First-principles data

At the hybrid DFT (HSE06) level, Ag1 N4 Na1 Ta2 (C2, No. 5) (I-4 order) shows a unit cell dimension a of 7.333 Å, a unit-cell parameter b of 9.051 Å, a c of 5.186 Å, a volumetric mass density of 7.484 g/cm³ and a ⟨d$_{NN}$⟩ of 2.057 Å. At the DFT (r2SCAN) level, CuO$_6$SrTe (#163) (+2.4% biaxial strain in the (0001) plane) shows a mean density of states in a window of roughly ±0.4 eV centred on E$_F$ of 0.495 states/eV per atom, a total energy per atom referenced to zero strain of 10.78 meV per atom and a mean in-plane normal stress in the tension-positive convention of 5.407 GPa. At the PET-OMAD-S (machine-learned potential) level, GeN$_8$Si$_2$Sn$_3$ (#8) (at 5 GPa) shows a mean atomic volume of 10.8 Å³ per atom. At the DFT (PBEsol) level, monoclinic P$_2$W (+1.12% shear strain between [010] and [100]) shows a computed E$_g$ of 0.00 eV. Experimentally, unstrained P2W (Cmc21) has a band gap of 0 eV (a metal, no gap).